Calculations on SiO<sub>2</sub> (Imma, No. 74) with CHGNet 0.3.0 (machine-learned potential) yield a volume of 19.0 A^3/atom. In experiments on SiO2 (P3221), the volume is 12.56 Å³/atom (298 K, diffraction).
Calculations on Sr<sub>2</sub>TiSnO<sub>6</sub> (C2/m, No. 12) with r²SCAN+rVV10 (remark: doubtful: it includes the strain energy of another functional's geometry) yield a ΔE<sub>f</sub> of -3.07 eV atom⁻¹.
Calculations on RbFePBr (Cc, No. 9) (uniaxial strain ∥ [001]: +3%) with DFT (LDA) (remark: doubtful) yield a computed band gap E<sub>g</sub> of 0.00 eV.
Calculations on TiTaVSi<sub>6</sub> (P2, No. 3) with AM05 yield a computed band gap E<sub>g</sub> of 0.00 eV.